Formula; Symmetry; System; Functional; Remark; Result; measured
Hf2TiO6; P4_2/mnm, #136; compare: mixture; DFT-LDA; -; "V_0 (LDA) 11.44 Å3/atom; formation energy in the local density approximation -3.638 eV per atom"; -
Ta6O; C2/m; -; DFT (r2SCAN); -; mean atomic volume 16.3 Å3/atom; -
CsCoO2; P21/c; -; r²SCAN+U+rVV10; -; E_f -1.40 eV per atom; -
double perovskite Sr2InTaO6; -; -; hybrid DFT (HSE06); -; computed band gap 5.87 eV; band gap 3.84 eV (powder, diffuse reflectance)
Sc2ZrO5; Pnma, #62; -; hybrid DFT (HSE06); -; magnetization M 0.00 μB/atom; -
Hf2AuAl3; R-3m, #166; (11-23)-oriented surface; r²SCAN+rVV10; -; E_vac − E_F 4.21 eV; -
thorium tellurite; P2_1/c, #14; -; DFT (r2SCAN); -; mean atomic volume 16.3 Å3/atom; -
Zr4CN3; R-3m, #166; -; DFT (r2SCAN); -; E_f -1.73 eV per atom; -
CaPt3Ge; P4mm, #99; -; r²SCAN+rVV10; -; "unscreened plasma frequency along a 4.21 eV; unscreened plasma frequency along b 4.21 eV; Drude plasma frequency for E ∥ c 5.15 eV; free-carrier plasma frequency along the direction where it is highest 5.15 eV"; -
Mg2Ti3O8; P63mc; gap: HSE06, wavelength: 589, thickness: 500; an independent-particle absorption spectrum (r²SCAN, shifted to HSE06's gap); -; "computed blueshift of the optical absorption onset from the electronic band gap 0.12 eV; n(589 nm) 2.16; birefringence value (Δn) at λ = 589 nm 0.256"; -
ordered CdSe0.25S0.75; Pmn2_1, #31; -; HSEsol; -; "high-frequency relative permittivity 5.44; lowest zone-centre optical mode frequency 40 1/cm; max. Gamma-point phonon frequency (incl. LO/TO splitting) 303 1/cm"; -
diniobium trioxide; C2/c, #15; (201)-oriented surface; DFT (r2SCAN); -; E_vac − E_F 4.50 eV; -
Ce3Pt3Bi4; I-43d, #220; -; DFT (r2SCAN); the magnetic order is undecided; magnetization M 0.08 μB/atom; -
CdNb2O6; Pbcn; -; DFT (r2SCAN); -; E_f -2.61 eV per atom; -
YCu4Si3; P4/mmm, #123; -; DFT (r2SCAN); -; bulk elastic modulus 127 GPa; -
BaIn; Cmcm; -; r²SCAN+rVV10; -; "unscreened plasma frequency along a 1.89 eV; unscreened plasma frequency along b 1.98 eV; Drude plasma frequency for E ∥ c 2.12 eV; free-carrier plasma frequency along the direction where it is highest 2.12 eV"; -